DFT results

orthorhombic Sr2PtO3 (Immm, No. 71) / r2SCAN meta-GGA / average volume per atom 15.2 A^3/atom
tetragonal PbSnO4 (I-4, No. 82) / HSE06 hybrid DFT / calculated band gap 2.63 eV
Fe2Co3Ga (P-3m1) / r2SCAN meta-GGA / net magnetization 1.67 Bohr magnetons per atom
monoclinic Co3(AsO4)2·8H2O (C2/m, No. 12) / the RPA on the spins' coupling (on r²SCAN+U's orbitals) (remark: too small to rank the orders) / RPA energy gain of ferromagnetic over antiparallel alignment -1 meV per magnetic atom
Ca3SiBr2 (C2/m) / r²SCAN+rVV10 / calculated band gap 0.67 eV
monoclinic Ga3AlN4 (Pm, No. 6) / r2SCAN meta-GGA / B0 201 GPa
alpha-arsenic telluride (C2/m, No. 12) / diffusion Monte Carlo on cohesion (with LDA's fixed nodes, against r²SCAN+rVV10) / DMC correction to the cohesive energy -0.14 eV per atom
ThNi5P2 (Immm) / PBEsol+DMFT at 600 K with a fixed double counting, paramagnetic / DMFT bandgap Eg in the PM phase 0.0 eV / m*/m_DFT from DMFT 1.31 / DMFT Sommerfeld coefficient per mole of formula units 19.4 mJ/(mol K²) / largest DMFT instantaneous on-site magnetic moment (z component) 1.01 Bohr magnetons / max. long-lived local moment mz (DMFT, PM phase) 0.11 Bohr magnetons
(0001)-oriented palmierite-type Ba3Nb2O8 surface (R-3m, No. 166) / r²SCAN+rVV10 / surface energy σ 0.86 J/m²
triclinic Y2CuGe4O12 (P-1, No. 2) / r²SCAN+U (remark: the magnetic order is undecided) / net magnetization 0.05 Bohr magnetons per atom
cubic LiPdBe4 (F-43m, No. 216) / the RPA on formation and cohesion (on r²SCAN's orbitals) / E_coh (RPA) 3.25 eV per atom / formation energy from exact exchange plus RPA correlation (EXX+RPA) -0.291 eV per atom
rhombohedral barium tetrahydroaluminate (R-3m, No. 166) / r2SCAN meta-GGA / net magnetization 0.00 Bohr magnetons per atom
hexagonal AlHf4N3 (P63/mmc, No. 194) / r2SCAN meta-GGA / B0 205 GPa
monoclinic Fe4AlGe (C2/m, No. 12) / r2SCAN meta-GGA / average volume per atom 12.4 A^3/atom
K4BeAs2 (R-3m) / r²SCAN+rVV10 / average volume per atom 33.6 A^3/atom; vs experiment: volume = 34.33 Å³/atom (diffraction)
orthorhombic sodium tetrachloroberyllate (Pnma, No. 62) / r2SCAN meta-GGA / calculated band gap 6.35 eV